Calculated properties

Compound & Symmetry & Case & lab value & Method & Result \\
\hline
SnSi$_{2}$ & P$\bar{3}$m1, no. 164 & - & - & DFT-PBEsol & a-axis length 4.010 Å; cell length c 10.31 Å; ρ 4.043 g cm⁻³; average distance from each atom to its closest neighbor 2.452 Å; minimum distance from Sn to any other atom 2.585 Å \\
WMo$_{3}$S$_{3}$Se$_{5}$ & P3m1, no. 156 & -1.5% (0001) biaxial strain & - & PBE+D3(BJ) & a-axis length 3.181 Å; cell length c 25.11 Å; ρ 7.264 g cm⁻³; average distance from each atom to its closest neighbor 2.458 Å; shortest Se–neighbor distance in the first coordination shell 2.509 Å; longest Se bond length in the first coordination shell 2.527 Å \\
wurtzite lithium chloride & - & 2 GPa & LiCl (P63mc): a = 3.852, c = 6.118 Å (film, 223 K, powder X-ray diffraction); LiCl (rock salt, Fm-3m) at ambient pressure: density = 2.068 g/cm³ (295 K, X-ray density) & DFT-PBE & a-axis length 3.836 Å; cell length c 6.120 Å; ρ 1.805 g cm⁻³; average distance from each atom to its closest neighbor 2.330 Å; shortest Cl–neighbor distance in the first coordination shell 2.330 Å; longest Cl bond length in the first coordination shell 2.337 Å \\
iron(II) selenide (FeSe) & Cmme, no. 67 & +1% (001) biaxial strain & FeSe (Cmme): a = 5.309, b = 5.331, c = 5.487 Å (50 K, neutron powder diffraction, on the paper's own axes); unstrained FeSe (P4/nmm): density = 6.7 g/cm³ (300 K) & rev-vdW-DF2 & a-axis length 5.137 Å; lattice parameter b 5.231 Å; cell length c 5.514 Å; ρ 6.043 g cm⁻³; average distance from each atom to its closest neighbor 2.333 Å; shortest Fe–neighbor distance in the first coordination shell 2.333 Å \\
Ba$_{2}$TiSnO$_{6}$ & P4/mmm, no. 123 & +1.6% (001) biaxial strain & - & DFT (r2SCAN) & a-axis length 5.836 Å; cell length c 4.036 Å; ρ 6.490 g cm⁻³; average distance from each atom to its closest neighbor 2.189 Å; shortest Ba–neighbor distance in the first coordination shell 2.887 Å; longest Ba bond length in the first coordination shell 2.918 Å \\
RbKGeF$_{6}$ & P3m1, no. 156 & - & - & DFT-PBE & a-axis length 5.864 Å; ρ 3.502 g cm⁻³; average distance from each atom to its closest neighbor 2.084 Å \\
Ho$_{3}$Fe$_{2}$Ni & P$\bar{3}$m1, no. 164 & - & - & DFT-PBE & a-axis length 4.785 Å; cell length c 5.802 Å \\
AlB$_{4}$N$_{5}$ & R3m, no. 160 & - & - & DFT (r2SCAN) & a-axis length 2.672 Å; cell length c 32.86 Å; ρ 3.440 g cm⁻³; average distance from each atom to its closest neighbor 1.569 Å \\
Pb$_{3}$SnS$_{2}$Se$_{2}$ & Pmmm, no. 47 & uniaxial strain ε = -2% along [100] & - & DFT-PBE & a-axis length 4.218 Å; lattice parameter b 6.076 Å; cell length c 8.710 Å; ρ 7.160 g cm⁻³; average distance from each atom to its closest neighbor 3.016 Å; shortest Pb–neighbor distance in the first coordination shell 3.024 Å \\
Ga2In2AsSb3 & Pm & -1% biaxial strain in the (100) plane & - & DFT (r2SCAN) & a-axis length 7.667 Å; lattice parameter b 4.365 Å; cell length c 7.570 Å; ρ 5.614 g cm⁻³; average distance from each atom to its closest neighbor 2.598 Å; shortest In–neighbor distance in the first coordination shell 2.637 Å \\
PdTe2 & P-3m1 & at 3 GPa & PdTe2 (Cd(OH)2 (C6) type, P-3m1) at ambient pressure: density = 8.33 g/cm³ (single crystal, pycnometry); PdTe2 (CdI2 type (C6), P-3m1) at ambient pressure: a = 4.03, c = 5.12 Å & DFT-PBEsol & a-axis length 3.991 Å; cell length c 4.964 Å; ρ 8.767 g cm⁻³; average distance from each atom to its closest neighbor 2.675 Å \\
InGaS$_{3}$ & P6$_{3}$/mmc, no. 194 & - & - & DFT-PBE & a-axis length 4.018 Å; cell length c 15.61 Å; ρ 4.271 g cm⁻³; average distance from each atom to its closest neighbor 2.482 Å \\
Cd$_{5}$S$_{2}$Se$_{2}$Te & I$\bar{4}$m2, no. 119 & - & - & DFT-PBEsol & a-axis length 4.302 Å; cell length c 30.03 Å; ρ 5.448 g cm⁻³; average distance from each atom to its closest neighbor 2.603 Å; shortest Se–neighbor distance in the first coordination shell 2.633 Å; longest Se bond length in the first coordination shell 2.635 Å \\
ordered Si$_{0.25}$Ge$_{0.75}$ & P3m1, no. 156 & - & - & DFT (LDA) & a-axis length 3.921 Å; cell length c 12.87 Å; ρ 4.767 g cm⁻³; average distance from each atom to its closest neighbor 2.395 Å; shortest Ge–neighbor distance in the first coordination shell 2.371 Å; longest Ge bond length in the first coordination shell 2.442 Å \\
NaZn$_{2}$Ge$_{2}$ & I4/mmm, no. 139 & - & - & DFT-PBEsol & a-axis length 4.173 Å; cell length c 10.71 Å; ρ 5.323 g cm⁻³; average distance from each atom to its closest neighbor 2.638 Å; shortest Na–neighbor distance in the first coordination shell 3.196 Å; longest Na bond length in the first coordination shell 3.395 Å \\
calcium hydride (CaH$_{2}$) & Fm$\bar{3}$m, no. 225 & 3 GPa & CaH2 (Pnma) at ambient pressure: density = 1.9 g/cm³ (298 K) & DFT-PBEsol & a-axis length 5.265 Å; ρ 1.916 g cm⁻³; average distance from each atom to its closest neighbor 2.280 Å; shortest H–neighbor distance in the first coordination shell 2.280 Å; longest H bond length in the first coordination shell 2.280 Å; dilatation ΔV/V -5.636 % \\
Na$_{4}$CoP$_{2}$O$_{8}$ & P$\bar{1}$, no. 2 & - & - & PBE+U & a-axis length 4.902 Å; lattice parameter b 5.572 Å; cell length c 7.092 Å \\
Si2GeSn & R3m & -1% uniaxial strain along [11-20] & - & DFT-PBE & a-axis length 4.109 Å; cell length c 20.36 Å; ρ 4.168 g cm⁻³; average distance from each atom to its closest neighbor 2.469 Å; shortest Ge–neighbor distance in the first coordination shell 2.413 Å; longest Ge bond length in the first coordination shell 2.588 Å \\
NbSi$_{3}$C$_{2}$Ge$_{2}$ & P3m1, no. 156 & 6 GPa & - & rev-vdW-DF2 & a-axis length 2.978 Å; cell length c 14.78 Å; ρ 5.067 g cm⁻³; average distance from each atom to its closest neighbor 2.118 Å; average distance from the Nb site to its first coordination shell 2.100 Å \\
ordered SnS$_{1.75}$Se$_{0.25}$ & P3m1, no. 156 & - & - & PBE+D3(BJ) & a-axis length 3.689 Å; cell length c 23.31 Å; ρ 4.705 g cm⁻³; average distance from each atom to its closest neighbor 2.597 Å; shortest Se–neighbor distance in the first coordination shell 2.686 Å; longest Se bond length in the first coordination shell 2.686 Å \\
HfTi2TaSi8 & Pm & at 4 GPa & - & DFT (r2SCAN) & a-axis length 7.087 Å; lattice parameter b 3.573 Å; cell length c 7.078 Å; ρ 6.505 g cm⁻³; average distance from each atom to its closest neighbor 2.493 Å; shortest Ta–neighbor distance in the first coordination shell 2.604 Å \\
Cd$_{5}$ZnS$_{3}$Se$_{3}$ & P3m1, no. 156 & - & - & DFT-PBEsol & a-axis length 4.150 Å; cell length c 20.42 Å; ρ 5.236 g cm⁻³; average distance from each atom to its closest neighbor 2.513 Å \\
TlPbCrF$_{6}$ & P$\bar{3}$1c, no. 163 & - & - & PBE+U & a-axis length 6.192 Å; cell length c 9.504 Å \\
In$_{4}$GaPAs$_{4}$ & I4mm, no. 107 & - & - & DFT-PBE & a-axis length 3.992 Å; cell length c 28.29 Å; ρ 6.334 g cm⁻³; average distance from each atom to its closest neighbor 2.742 Å; shortest As–neighbor distance in the first coordination shell 2.699 Å; longest As bond length in the first coordination shell 3.016 Å \\
Zr$_{2}$GeSiO$_{8}$ & I$\bar{4}$, no. 82 & - & - & DFT-PBE & a-axis length 4.844 Å; cell length c 10.66 Å; ρ 5.459 g cm⁻³; average distance from each atom to its closest neighbor 1.801 Å; shortest O–neighbor distance in the first coordination shell 1.674 Å; longest O bond length in the first coordination shell 1.786 Å \\
Ga$_{3}$As$_{2}$Sb & P3m1, no. 156 & -1% (0001) biaxial strain & - & DFT-PBE & a-axis length 4.139 Å; cell length c 20.57 Å; ρ 5.231 g cm⁻³; average distance from each atom to its closest neighbor 2.511 Å; shortest Sb–neighbor distance in the first coordination shell 2.599 Å; longest Sb bond length in the first coordination shell 2.684 Å \\
MgZnGe2Sb4 & I-4 & - & - & DFT-PBEsol & a-axis length 6.234 Å; cell length c 12.21 Å; ρ 5.052 g cm⁻³; average distance from each atom to its closest neighbor 2.662 Å \\
cubic SZO & - & +1% (111) biaxial strain & unstrained SrZrO3 (cubic perovskite, Pm-3m): a = 4.154 Å (high-temperature phase, stable above 1360 K); unstrained SrZrO3 (cubic, Pm-3m): density = 5.48 g/cm³ (theoretical density) & DFT-PBE & a-axis length 4.182 Å; ρ 5.152 g cm⁻³; average distance from each atom to its closest neighbor 2.261 Å; shortest Sr–neighbor distance in the first coordination shell 2.939 Å; longest Sr bond length in the first coordination shell 2.975 Å; strain along the (111) plane normal -0.790 % \\
WNi & P4/mmm & +0.8% biaxial strain in the (001) plane & - & DFT (r2SCAN) & a-axis length 2.675 Å; cell length c 3.696 Å; ρ 15.23 g cm⁻³; average distance from each atom to its closest neighbor 2.645 Å; shortest Ni–neighbor distance in the first coordination shell 2.645 Å; longest Ni bond length in the first coordination shell 2.675 Å \\
LaAgPb$_{5}$ & P4/mmm, no. 123 & +0.75% (001) biaxial strain & - & DFT-PBEsol & a-axis length 5.035 Å; cell length c 7.948 Å; ρ 10.57 g cm⁻³; average distance from each atom to its closest neighbor 3.126 Å; shortest La–neighbor distance in the first coordination shell 3.438 Å; longest La bond length in the first coordination shell 3.974 Å \\
AgCu$_{5}$Sb$_{2}$ & Amm2, no. 38 & +2% (001) biaxial strain & - & DFT-PBE & a-axis length 4.291 Å; lattice parameter b 5.832 Å; cell length c 10.42 Å; ρ 8.519 g cm⁻³; average distance from each atom to its closest neighbor 2.634 Å; shortest Sb–neighbor distance in the first coordination shell 2.766 Å \\
Hf$_{2}$Nb$_{2}$TiC$_{5}$ & I4mm, no. 107 & 8 GPa & - & DFT-PBEsol & a-axis length 3.149 Å; cell length c 22.15 Å; ρ 9.839 g cm⁻³; average distance from each atom to its closest neighbor 2.180 Å; shortest Nb–neighbor distance in the first coordination shell 2.115 Å; longest Nb bond length in the first coordination shell 2.271 Å \\